DFT-PBE run on tetragonal Sr₂Cu₃O₄Cl₂ [I4/mmm] finished: calculated band gap = 0.00 eV
HSE06+D3 run on demicheleite-(Cl) (BiSCl) [Pnma] finished: calculated band gap = 2.47 eV [experiment: band gap 1.89 eV (experimental value quoted from Springer Materials)]
GW (G0W0@r2SCAN) run on cubic Na₃Al₃Sb₄ [I-43d], start: r²SCAN finished: calculated band gap = 0.99 eV
r2SCAN+rVV10 run on monoclinic PdNb₂Se₆ [C2/m] finished: calculated band gap = 0.00 eV
DFT-HSE06 run on Aurivillius-phase BaBi₂Ta₂O₉ [I4/mmm] finished: calculated band gap = 3.53 eV
DFT-HSE06 run on trigonal LiScTe₂ [P-3m1] finished: calculated band gap = 1.19 eV
DFT-HSE06 run on KBS2 [R-3c] finished: calculated band gap = 3.76 eV
HSE06+D3 run on tetragonal Sr₃PbI₄F₄ [P4mm] finished: calculated band gap = 3.46 eV
DFT-HSE06 run on NaTl2BiF6 [Fm-3m] finished: calculated band gap = 4.99 eV
DFT-HSE06 run on Li4BN2I [I41/amd] finished: calculated band gap = 3.56 eV
DD-r2SCANH with spin-orbit coupling run on orthorhombic RaLuCuSe₃ [Cmcm] finished: calculated band gap = 2.08 eV
HSEsol run on tetragonal Tl₄CdF₆ [I4/mmm] finished: calculated band gap = 3.61 eV
DFT-HSE06 run on monoclinic Rb₂BaHfO₄ [P2/c] finished: calculated band gap = 4.42 eV
DFT-HSE06 run on monoclinic MnSe [Cc] finished: calculated band gap = 2.72 eV [experiment: MnSe (NaCl type, Fm-3m): band gap 2.5 eV]
DFT-HSE06 run on CsTlF4 [I41/a] finished: calculated band gap = 4.80 eV
DFT-HSE06 run on calcite-type TiBO3 [R-3c] finished: calculated band gap = 2.50 eV